First-principles data

At the PBEsol level, cubic PaAs (Fm-3m, No. 225) shows a volume of 23.4 Å³/atom. At the r2SCAN+rVV10 level, InTe3 (P4/nmm) shows a volume of 31.2 Å³/atom. According to r2SCAN+rVV10, CdZn3Te4 (I-42m) has a volume of 29.7 Å³/atom. According to r2SCAN, tetragonal ZrSiTe (P4/nmm, No. 129) has a volume of 23.3 Å³/atom. As measured, ZrSiTe (P4/nmm) has a volume of 21.66 Å³/atom (295 K, diffraction).